First-principles data

r2SCAN predicts that monoclinic PbBO₂F (P2₁) has an E_form of -2.3 eV atom⁻¹.
r2SCAN gives L10 PtZn (P4/mmm) a calculated VBM–CBM gap of 0.0 eV.
r2SCAN gives orthorhombic Sc₃IrC₄ (Immm) a crystal density of 6.69 g/cc, an energy relative to competing phases of -19 meV atom⁻¹, a cohesive energy (E_coh) of 6.83 eV atom⁻¹ and a density of states at the Fermi level of 0.28 per eV per atom.
HSE06 predicts that FrLaO2 (P63/mmc) has a calculated min. direct gap of 4.13 eV and a crystal density of 7.52 g/cc.
PBE, averaged at 300 K predicts that orthorhombic YSeI (Pmmn) has a direction-averaged hole mass of 0.73 m_e.
r2SCAN gives triclinic Li₃AgCr₂O₈ (P1̄) a calculated VBM–CBM gap of 1.5 eV.
r2SCAN gives K2Zn6O7 (C2/m) a V/N of 14 A^3/atom. Experimentally, K2Zn6O7 (P42nm) has a volume of 13.20 Å³/atom (diffraction).
r²SCAN+rVV10 gives HfSeI2 (Pnma) a crystal density of 6.14 g/cc, an energy relative to competing phases of 15 meV atom⁻¹ and a cohesive energy (E_coh) of 4.28 eV atom⁻¹.
r²SCAN+rVV10 predicts that rhombohedral CsF₃ (cesium trifluoride) (R3̄m) has a crystal density of 4.26 g/cc and a cohesive energy (E_coh) of 2.50 eV atom⁻¹.
r²SCAN+rVV10 with independent particles and HSE06's gap gives γ-palladium dichloride (P2₁/c) (gap: HSE06, wavelength: 589, thickness: 500) an electronic contribution to the relative permittivity at the independent-particle level of 5.39.
r2SCAN gives Y2AsS (R-3m) a crystal density of 5.16 g/cc, an energy relative to competing phases of 2 meV atom⁻¹, a cohesive energy (E_coh) of 5.59 eV atom⁻¹ and a density of states at the Fermi level of 0.30 per eV per atom.
r²SCAN+rVV10 predicts that Ga4Se3S (R3m) has an E_form of -0.7 eV atom⁻¹.
r²SCAN+rVV10 predicts that orthorhombic Fe₃Pt₂Ga (Cmmm) has a maximum plasma frequency over all directions of 5.98 eV and a difference in squared plasma frequency (majority spin minus minority spin) of 21.0 eV².
r2SCAN gives orthorhombic KInCl₄ (Cmcm) a V/N of 33 A^3/atom.
r2SCAN predicts that cubic Li₃Cu₃Nb₂S₈ (I2₁3) has an E_form of -1.0 eV atom⁻¹.
r2SCAN predicts that monoclinic BaSnS₂ (P2₁/c) has an E_form of -1.5 eV atom⁻¹.
r2SCAN gives cubic ScCoAl₂ (Fm3̄m) a crystal density of 4.45 g/cc, a cohesive energy (E_coh) of 4.28 eV atom⁻¹ and a density of states at the Fermi level of 0.353 per eV per atom.
at 0 K, the Pockels tensor predicts that NaLi2TaO4 (C2/m) has a maximum clamped Pockels coefficient r^S of 0.00 pm/V, a maximum clamped EO figure of merit n³r/εr (εr in the field direction) of 0.00 pm/V and a maximum clamped electro-optic figure of merit n³r of 0.0 pm/V.
r²SCAN+rVV10 predicts that tetragonal BaRhH₂ (P4/mmm) (wavelength: 633, thickness: 10) has a CIE 1976 a,b chroma of 8, an integrated solar absorptance A_sol of an optically flat surface of 47 %, a daylight transmittance at a film thickness of 10 nm of 45 %, a bandwidth of hyperbolic dispersion of 0.92 eV and a reflectance difference between polarizations at 633 nm of 11 points.
HSE06 predicts that monoclinic Hg₂Zn₂(SO₄)₃ (C2/c) has a calculated VBM–CBM gap of 4.1 eV.
r2SCAN predicts that orthorhombic Li₅PSe₄Cl₂ (Amm2) has a net magnetization of 0.0 μB/atom.
HSE06 gives KPd2Se3 (P-3m1) a calculated VBM–CBM gap of 1.2 eV.
r2SCAN predicts that rhombohedral SrC₂O₂N₂ (strontium cyanate) (R3c) has a V/N of 12 A^3/atom. In the lab, it shows a volume of 12.28 Å³/atom (diffraction).
r2SCAN predicts that rhombohedral PbSbTe₂ (R3̄m) has a bandwidth of hyperbolic dispersion of 0.15 eV, a CIE 1976 a,b chroma of 1, a lightness in CIE L*a*b* colour space of 90, an a* value of 0.00, a b* (yellowness/blueness) of -1 and a smallest principal plasma frequency ħω_p of 5.03 eV.